Simulation summary

At the DFT-LDA level, TiTaWAl intermetallic [No. 47] shows an E_f of -0.14 eV per atom.
At the GGA-PBEsol level, ruthenium silicide (Ru2Si3) [No. 139] shows an E_f of -0.45 eV per atom.
According to r²SCAN, In3AlAs2Sb2 [Pmm2] has an a-axis lattice constant of 4.395 Å, a length of lattice vector b of 4.418 Å, a c-axis length of 12.44 Å, a density of 5.258 g/cc, a mean nearest-neighbor separation of 2.665 Å and a shortest Sb nearest-neighbour distance of 2.668 Å.
At the HSE level, MgPb2S2Se [No. 71] shows a theoretical band gap E_g of 0.99 eV.
According to MACE-MPA-0 (machine-learned potential), AlB2-type CrB2 ((11-20) biaxial strain, ε = +0.75%) has an average volume per atom of 7.6 Å^3/atom. As measured, unstrained CrB2 (P6/mmm) has a volume of 7.82 Å³/atom (diffraction).
According to BEEF-vdW, nickel bismuth telluride (NiBiTe) [No. 31] has an E_f of -0.13 eV per atom.
At the HSE03 level, Nb3VO10 [P1] shows a theoretical band gap E_g of 3.67 eV.
At the r²SCAN level, ScZrCu2 [P4mm] shows a lowest optical-branch frequency at the BZ center (negative for an imaginary mode) of 131.4 1/cm.
At the optB88-vdW level, CaAu4Sb2 [R-3m] shows a lowest optical-branch frequency at the BZ center (negative for an imaginary mode) of -43.57 1/cm.
At the GGA-PBEsol level, YAgZnAl2 intermetallic [No. 107] shows a DOS within ~0.2 eV of E_F of 0.423 states/eV per atom, a Hill-averaged shear modulus G_H of 42.57 GPa, a Hill-averaged Young's modulus of 110.5 GPa, a stiffness matrix element C11 of 141.1 GPa, a stiffness matrix element C12 of 48.78 GPa and a stiffness matrix element C13 of 78.43 GPa.
According to r²SCAN+rVV10, Na2PbGeSe4 [No. 8] has an average volume per atom of 24.7 Å^3/atom.
According to PET-OMat-S (machine-learned potential), Al4NPSbAs [No. 82] has a Hill-averaged shear modulus G_H of 44.67 GPa, a Hill-averaged Young's modulus of 113.8 GPa, a stiffness matrix element C11 of 126.2 GPa, a stiffness matrix element C12 of 64.76 GPa, a stiffness matrix element C13 of 63.98 GPa and a stiffness matrix element C33 of 117.5 GPa.
According to WC, B2CTe [I-42d] has an average volume per atom of 11.6 Å^3/atom.
According to HSE, strontium mercury copper arsenide (SrHgCu2As2) [No. 164] (remark: without LO-TO splitting) has a highest optical phonon frequency at Γ of 175 1/cm.
According to rVV10, Hg3As2BrCl [P1] has an E_f of -0.30 eV per atom.
At the optPBE-vdW level, 3R-MoS2 [No. 160] (at 2 GPa) shows a theoretical minimum direct band gap of 1.691 eV.